Computed values

| Crystal | Symmetry | System | measured | Theory | Result |
|---|---|---|---|---|---|
| TiTaNbN3 | Pmm2 | - | - | PBEsol | lattice constant a 2.908 Å; unit cell dimension b 8.408 Å; c lattice constant 5.042 Å |
| Ga₃NAs₂ | I4̄m2 | - | - | PBE | lattice constant a 3.801 Å; c lattice constant 15.92 Å; density 5.386 g/cc; avg. NN distance rNN 2.277 Å; minimum nearest-neighbour distance 2.134 Å |
| TaSi₂C₃ | P3m1 | Cr-for-Ta substitution (site 2 of 2), 1 of 8 replaced | - | PBEsol | lattice constant a 3.150 Å; c lattice constant 15.91 Å; avg. dopant–NN distance (4 neighbors) 1.935 Å; relative change in volume per atom -1.298 % |
| MnP-type nickel monosilicide | - | - | a = 5.186, b = 3.331, c = 5.625 Å (powder X-ray diffraction, on the paper's own axes), density = 5.927 g/cm³ (X-ray) | PBE | lattice constant a 5.190 Å; unit cell dimension b 3.350 Å; c lattice constant 5.623 Å; density 5.896 g/cc; avg. NN distance rNN 2.288 Å; minimum nearest-neighbour distance 2.288 Å |
| LiAlO2 | P41212 | Co substituting for Al, 1 in 8 | - | PBEsol | lattice constant a 5.198 Å; c lattice constant 6.253 Å; avg. dopant–NN distance (4 neighbors) 1.853 Å; relative change in volume per atom 0.969 % |
| cubic perovskite strontium titanium oxide | - | - | a = 3.904 Å (cubic perovskite, 300 K, X-ray diffraction) | PBE | lattice constant a 3.933 Å |
| Cu3In2AlO6 | C2/m | Zn substituting for In, 1 in 6 | - | PBEsol | lattice constant a 11.54 Å; unit cell dimension b 3.100 Å; c lattice constant 9.339 Å; avg. dopant–NN distance (6 neighbors) 2.111 Å; relative change in volume per atom -1.952 % |
| Ta₃Fe | Fm3̄m | - | - | PBEsol | lattice constant a 6.290 Å |
| YNiSi₃ | Cmmm | - | a = 3.93, b = 21.021, c = 3.96 Å (single crystal, single-crystal X-ray diffraction, on the paper's own axes) | PBEsol | lattice constant a 3.893 Å; unit cell dimension b 20.88 Å; c lattice constant 3.919 Å; density 4.834 g/cc; avg. NN distance rNN 2.386 Å; minimum nearest-neighbour distance 2.237 Å |
| Si₂CGe | P3m1 | Ga-for-Si substitution (3-fold site), 1 of 18 replaced | - | r2SCAN | lattice constant a 3.451 Å; c lattice constant 5.920 Å; avg. dopant–NN distance (3 neighbors) 2.217 Å; relative change in volume per atom 0.442 % |
| NbMo₅ | Cmmm | - | - | PBEsol | lattice constant a 3.146 Å; unit cell dimension b 4.466 Å; c lattice constant 13.33 Å; density 10.15 g/cc; avg. NN distance rNN 2.697 Å; minimum nearest-neighbour distance 2.687 Å |
| CoCuInSb | Pmn2₁ | - | - | PBE | lattice constant a 3.986 Å; unit cell dimension b 5.097 Å; c lattice constant 7.136 Å |